Simulation summary

| crystal | space group | system | measured | theory | remark | result |
|---|---|---|---|---|---|---|
| lanthanum yttrium lutetium oxide La₂YLuO₆ | P3m1, no. 156 | at p = 3 GPa | - | PBE | - | calculated band gap 3.47 eV |
| InGaAsP | Pmm2, no. 25 | - | - | PBEsol | - | bulk modulus 68 GPa |
| anatase titanium(IV) oxide | I4₁/amd, no. 141 | +2.4% [001] uniaxial strain | unstrained TiO2 (I41/amd): volume = 12.01 Å³/atom (diffraction) | PET-MAD-S 1.6 (machine-learned potential) | - | volume 11.5 Å³/atom |
| AgCuAl intermetallic | Imm2, no. 44 | +3% uniaxial deformation along [001], cell otherwise fixed | - | PBE | - | calculated band gap 0.00 eV |
| In₂GaSb₂As | Imm2, no. 44 | - | - | PBEsol | - | bulk modulus 49 GPa |
| titanium aluminum iodide Ti₅AlI₂ | I4/mmm, no. 139 | -3% uniaxial deformation along [001], cell otherwise fixed | - | PBE+D3(BJ) | - | mean distance to the nearest neighbour 2.787 Å; shortest distance from I to its first shell of neighbours 2.851 Å; longest distance from I to its first shell of neighbours 2.851 Å |
| 2H delafossite copper indium oxide | - | - | CuInO2 (R-3m): volume = 13.60 Å³/atom (diffraction) | SevenNet-0 (machine-learned potential) | - | volume 14.2 Å³/atom |
| SiGe | Ama2, no. 40 | [001], [010] shear strain component = +1.5% | Si0.5Ge0.5 (diamond-type random alloy, Fd-3m): highest zone-centre phonon = 490 cm⁻¹ (film, 300 K, Raman scattering) | LDA | without LO-TO splitting | highest zone-center phonon 482 cm-1 |